Calculations on orthorhombic lead zinc vanadate hydroxide (Pnma) with r2SCAN+U yield a volume per atom of 12.0 Å3/atom.

Calculations on PdSbAs (Pmn21) with r2SCAN+rVV10 yield a volume per atom of 21.1 Å3/atom.

Calculations on hexagonal YAuZn₄ (P6̄m2) with r2SCAN meta-GGA yield a volume per atom of 17.3 Å3/atom.

Calculations on cubic Y₂Mn₂O₇ (Fd3̄m) with r2SCAN meta-GGA yield a volume per atom of 11.0 Å3/atom. As measured, it has a volume of 11.06 Å³/atom (298 K, diffraction).

Calculations on monoclinic YWN₃ (C2/c) with r2SCAN meta-GGA yield a volume per atom of 15.2 Å3/atom.

Calculations on triclinic BiTiNbO₆ (P1) with r2SCAN meta-GGA yield a volume per atom of 13.4 Å3/atom.

With r2SCAN meta-GGA, we obtain for cubic La₂Bi₂O₇ (Fd3̄m) a volume per atom of 15.8 Å3/atom.

Calculations on tetragonal Pd₆SnSb (P4/mmm) with r2SCAN meta-GGA yield a volume per atom of 16.1 Å3/atom.